Computed values

In experiments on SnGeS3 (P21/c), the volume is 24.47 Å³/atom (diffraction). vdW-DF-cx gives SnGeS3 [P21/c] an average volume per atom of 23.7 Å³/atom.

Experimentally, Zn2SiO4 (R-3) has a volume of 12.52 Å³/atom (diffraction). PBE gives zinc orthosilicate-I an average volume per atom of 12.9 Å³/atom.

In the lab, Ba3MgSb2O9 (P63/mmc) shows a volume of 14.21 Å³/atom (diffraction). PBE0 predicts that 6H-perovskite Ba3MgSb2O9 has an average volume per atom of 14.3 Å³/atom.

Experimentally, Rh2MnSn (Fm-3m) has a volume of 15.20 Å³/atom (diffraction). SCAN predicts that Heusler Rh2MnSn [Fm-3m] has an average volume per atom of 15.2 Å³/atom.

r²SCANh gives zinc-blende beryllium telluride an average volume per atom of 22.5 Å³/atom.

In the lab, CsSnI3 (Pnma) shows a volume of 43.59 Å³/atom (300 K, diffraction). PBE0 gives yellow-phase CsSnI3 [Pnma] an average volume per atom of 46.2 Å³/atom.

HSE06+D3 gives chalcopyrite cadmium tin diphosphide an average volume per atom of 24.5 Å³/atom.

As measured, Cd1 Cs1 Dy1 Se3 (Cmcm) has a volume of 31.00 Å³/atom (153 K, diffraction). LDA gives Cd1 Cs1 Dy1 Se3 [Cmcm] an average volume per atom of 28.9 Å³/atom.